| Compound | Symmetry | Case | Method | Remark | Result | expt. |
|---|---|---|---|---|---|---|
| Mg3CdO2S2 | C2 | - | DFT (LDA) | - | hole conductivity effective mass (directional harmonic mean) 3.130 m₀ | - |
| Sc<sub>4</sub>As<sub>3</sub>S | Cmmm | at the lattice parameters of Sc<sub>4</sub>As<sub>3</sub>Se | DFT-PBEsol | - | wavenumber of the lowest-lying optical phonon at the Brillouin zone centre (negative if imaginary) 110.9 cm^-1 | - |
| MgSc<sub>2</sub>HfO<sub>6</sub> | R-3 | - | DFT-PBEsol | doubtful | hole conductivity effective mass (directional harmonic mean) 2.900 m₀ | - |
| MnCo | Pmma | (001) in-plane biaxial strain of +1% | PET-OMat-S (machine-learned potential) | without LO-TO splitting | highest Γ-point phonon frequency 275 cm^-1 | - |
| SnSTe | C2/m | - | r2SCAN+rVV10 | - | mean atomic volume 28.8 Å^3/atom | - |
| ZnSiSe<sub>3</sub> | R-3 | - | r2SCAN+D3(BJ) | - | mean atomic volume 21.3 Å^3/atom | - |
| Cs<sub>5</sub>CuO<sub>2</sub>Te | P4/mmm | P = 0.5 GPa | DFT-HSE06 | - | calculated E<sub>g</sub> 1.94 eV | - |
| rutile VO<sub>2</sub> | P4<sub>2</sub>/mnm | - | vdW-DF-cx | - | electronic density of states near the Fermi level (within about 0.4 eV) 0.538 states/eV per atom; spin polarization near the Fermi level 76.60 %; maximum spin magnetic moment on a single atom 1.002 μB | - |
| Sn2PtS3Se3 | P3m1 | - | SevenNet-l3i5+D3(BJ) (machine-learned potential) | - | formation enthalpy -0.43 eV atom⁻¹ | - |
| Sb4SeTe5 | C2/m | - | rVV10 | - | Hill-averaged shear modulus G<sub>H</sub> 20.55 GPa; Young's modulus (Voigt–Reuss–Hill average) 51.56 GPa; isotropic Poisson ratio (VRH) 0.255 | - |
| HfMoZrCN<sub>2</sub> | Cmcm | - | DFT-PBEsol | - | electronic density of states near the Fermi level (within about 0.4 eV) 0.527 states/eV per atom; max. Γ phonon freq. (computed cell) 651.8 cm^-1 | - |
| GaInNAs | Pmn2<sub>1</sub> | (001) in-plane biaxial strain of -3% | DFT-PBEsol | - | mean atomic volume 18.1 Å^3/atom | - |
| MgBe<sub>5</sub>S<sub>2</sub>Te<sub>4</sub> | P3m1 | uniaxial [0001] strain of -3% | DFT-HSE06 | - | calculated minimum direct band gap 1.997 eV; E(ε) − E(0) 8.190 meV per atom; uniaxial stress (+ tensile, − compressive) -4.134 GPa | - |
| Li<sub>3</sub>PS<sub>4</sub> | P-43m | - | DFT-HSE06 | - | mean atomic volume 27.0 Å^3/atom | - |
| Cu<sub>6</sub>Al<sub>2</sub>B | Fm-3m | - | DFT-r2SCAN | - | mean atomic volume 11.9 Å^3/atom | - |
| ZrAgAl | I4mm | - | DFT-r2SCAN | - | mean atomic volume 18.2 Å^3/atom | - |
| Y<sub>3</sub>ZrO | Pm-3m | - | DFT-HSE06 | - | electronic density of states near the Fermi level (within about 0.2 eV) 1.058 states/eV per atom | - |
| Al<sub>4</sub>CO<sub>4</sub> | Cmc2<sub>1</sub> | - | r2SCAN+D4 | doubtful: it includes the strain energy of another functional's geometry | formation enthalpy -2.54 eV atom⁻¹ | formation enthalpy = -2303 kJ/mol (powder, 298.15 K, vapour pressure measurements) |
| Cu<sub>3</sub>In<sub>2</sub> | P-3m1 | - | DFT-PBEsol | - | bulk modulus B 102 GPa | - |
| HfV<sub>3</sub>P<sub>2</sub> | I4mm | (110)-plane biaxial strain: +1.5%, cell clamped out of plane | PET-OMAD-S (machine-learned potential) | - | wavenumber of the lowest-lying optical phonon at the Brillouin zone centre (negative if imaginary) 118.3 cm^-1 | - |
| Li<sub>2</sub>InGaSe<sub>4</sub> | I-4 | P = 4.5 GPa | DFT-r2SCAN | - | lattice parameter a 5.703 angstrom; c 11.06 angstrom; density 4.747 g/cm³; mean NN distance 2.411 angstrom; minimum first-shell distance around In 2.554 angstrom; longest In bond length in the first coordination shell 2.554 angstrom | - |
| NbVCN | P-6m2 | - | DFT-PBEsol | - | formation enthalpy -0.68 eV atom⁻¹ | - |
| Be<sub>2</sub>Hg<sub>2</sub>ZnS<sub>5</sub> | I-4m2 | uniaxial [110] strain of -1.2% | DFT-PBEsol | - | mean atomic volume 19.1 Å^3/atom | - |
| BiSbSe3 | Pmn21 | - | rVV10 | - | formation enthalpy -0.30 eV atom⁻¹ | - |
| BaCaBiAsO<sub>6</sub> | R3 | at the lattice parameters of BaCaBiSbO<sub>6</sub> | DFT-HSE06 | - | calculated E<sub>g</sub> 2.74 eV | - |
| W<sub>5</sub>Nb<sub>3</sub> | Pm | - | MACE-MPA-0 (machine-learned potential) | - | Hill-averaged shear modulus G<sub>H</sub> 64.04 GPa; Young's modulus (Voigt–Reuss–Hill average) 176.6 GPa; isotropic Poisson ratio (VRH) 0.379; v<sub>L</sub> (polycrystal) 4.745 km/s; shear sound speed (polycrystalline) 2.094 km/s; Debye temperature from elastic constants 273.6 K | - |
| Nb<sub>4</sub>VCrC<sub>2</sub>N<sub>4</sub> | Cm | - | PBEsol+DMFT | - | largest local d moment surviving at long times in the paramagnet 0.201 μB; largest instantaneous d-shell moment m<sub>inst</sub> 1.867 μB; m*/m<sub>band</sub> 1.183 | - |
| Cd3Hg3SeTe5 | Pmm2 | - | PET-OMat-S+D3(BJ) (machine-learned potential) | without LO-TO splitting | highest Γ-point phonon frequency 168 cm^-1 | - |
| tetragonal SrC<sub>2</sub> | I4/mmm | (110) in-plane biaxial strain of -2.4% | SevenNet-l3i5 (machine-learned potential) | - | E(ε) − E(0) 10.27 meV per atom; average in-plane stress (tensile positive) -3.735 GPa | - |
| NiCu3Ag2 | P-3m1 | +1% uniaxial strain along [0001] | DFT-PBEsol | - | electronic density of states near the Fermi level (within about 0.2 eV) 0.469 states/eV per atom; E(ε) − E(0) 0.861 meV per atom; uniaxial stress (+ tensile, − compressive) 1.772 GPa | - |
| Rh<sub>2</sub>CdHg<sub>3</sub> | Cmmm | - | DFT-r2SCAN | - | mean atomic volume 18.0 Å^3/atom | - |
| CaSc<sub>2</sub>ZrO<sub>6</sub> | R3 | - | HSE03 | - | calculated minimum direct band gap 5.913 eV | - |